DFT results

Formula & Space group & lab value & Functional & Volume [Å³ per atom] \\
\hline
ZnGeP$_2$ & P$\bar{4}$m2, tetragonal & ZnGeP2 (I-42d): volume 20.05 Å³/atom (diffraction) & r2SCAN+rVV10 & 19.7 \\
RbLuMgF$_6$ & F$\bar{4}$3m, cubic & - & r2SCAN+rVV10 & 15.6 \\